First-principles data

[PET-OMAD-S (machine-learned potential)] tetragonal V4W3 in No. 139: volume = 14 Å³/atom
[PET-OMAD-S (machine-learned potential)] orthorhombic ZrCoGe in No. 62, -2% uniaxial deformation along [010]: volume = 15 Å³/atom
[r2SCAN+D3(BJ)] orthorhombic CIN in No. 59: volume = 26 Å³/atom
[r2SCAN+rVV10] triclinic SnC2N2Se2 in No. 2: volume = 21 Å³/atom
[DFT-PBEsol] USn3 in P4/mmm, +4.5% biaxial strain in the (110) plane: volume = 25 Å³/atom; vs expt.: unstrained USn3 (Pm-3m): volume 24.75 Å³/atom (diffraction)
[DFT (LDA)] USbS in P4/nmm: volume = 21 Å³/atom
[r2SCAN+rVV10] AlB2 in P6/mmm: volume = 8 Å³/atom
[PET-OMat-S (machine-learned potential)] orthorhombic NbVB2 in No. 38: volume = 10 Å³/atom
[HISS] rhombohedral TaCo in No. 166 (remark: doubtful: it relaxed to a cell whose proportions differ from the given one's by over 8%): volume = 16 Å³/atom
[rVV10] triclinic C7H5NO5 in No. 2 (remark: doubtful: the cell isn't fully relaxed): volume = 10 Å³/atom; vs expt.: volume 9.91 Å³/atom (120 K, diffraction)
[PET-MAD-S 1.6 (machine-learned potential)] monoclinic Pd4Cd5 in No. 12: volume = 17 Å³/atom
[DFT-HSE06] Nb7Cr in I4/mmm: volume = 17 Å³/atom